The (110) surface of BeZnO2 (I-42d) (7.6 Å film) was studied in HSE06@PBE, where its calculated smallest valence-to-conduction band gap at the same k-point equals 4.568 eV. ZrO2 (P42/nmc) was studied in vdW-DF-cx, where its calculated smallest valence-to-conduction band gap at the same k-point equals 4.159 eV. As measured, ZrO2 (tetragonal, P42/nmc) has a smallest direct gap of 5.87 eV (film, nanostructure, 5 nm layers in Al2O3 nanolaminate, Al2O3 absorption subtracted, optical transmission and reflection). Within PBEsol, antifluorite Mg$_2$Si(111) surface (11.0 Å film) is found to have a calculated smallest valence-to-conduction band gap at the same k-point of 1.298 eV. In the lab, bulk Mg2Si (Fm-3m) shows a smallest direct gap of 2.17 eV (roughly, at 77 K, by reflectivity). A (110) thin film of Br$_6$Cs$_2$Pt (about 8 Å thick (on the ordered crystal's own axes)) was studied in HSE06@PBE, where its calculated smallest valence-to-conduction band gap at the same k-point equals 2.750 eV. SnGeSeTe (R3m) was studied in PBE, where its calculated smallest valence-to-conduction band gap at the same k-point equals 0.454 eV. AsBeLi(100) surface (P4/nmm) (9.4 Å film) was studied in HSE06@PBE, where its calculated smallest valence-to-conduction band gap at the same k-point equals 2.043 eV. ordered W$_{0.5}$Mo$_{0.5}$Se$_{1.75}$Te$_{0.25}$ (Pm) was studied in HSEsol, where its calculated smallest valence-to-conduction band gap at the same k-point equals 1.663 eV. A two-dimensional (2D) nanosheet of orthorhombic Sb$_2$Se$_3$ (Pnma) (2 layers) was studied in HSE06@PBE, where its calculated smallest valence-to-conduction band gap at the same k-point equals 1.358 eV. Experimentally, bulk Sb2Se3 (orthorhombic, Pnma) has a smallest direct gap of 1.17 eV (298 K). Al$_2$CTe (R3m) was studied in HSE06, where its calculated smallest valence-to-conduction band gap at the same k-point equals 1.078 eV. Within HSE06@PBE, AlAs$_3$GaIn (Imm2) is found to have a calculated smallest valence-to-conduction band gap at the same k-point of 0.956 eV. Within GLLB-SC, the (010) surface of SnGeTe2 (Cm) (6.4 Å film) is found to have a calculated smallest valence-to-conduction band gap at the same k-point of 1.197 eV. A two-dimensional (2D) nanosheet of AsN (Cmc2$_1$) (1 layer) was studied in HSE06@PBE, where its calculated smallest valence-to-conduction band gap at the same k-point equals 2.792 eV. AlO$_3$Y(11$\bar{2}$0) surface (R$\bar{3}$c) (10.6 Å film) was studied in LDA, where its calculated smallest valence-to-conduction band gap at the same k-point equals 3.879 eV. ReSTe (F-43m) was studied in PBE (remark: doubtful: the gap is so narrow that the bands may be crossed or inverted), where its calculated smallest valence-to-conduction band gap at the same k-point equals 0.674 eV. Cd$_3$SSe$_2$(010) surface (Cmc2$_1$) (11.0 Å film) was studied in r2SCAN, where its calculated smallest valence-to-conduction band gap at the same k-point equals 1.657 eV. A sheet of Al2SeS (R3m) (3 layers) was studied in PBE0@PBE, where its calculated smallest valence-to-conduction band gap at the same k-point equals 3.862 eV.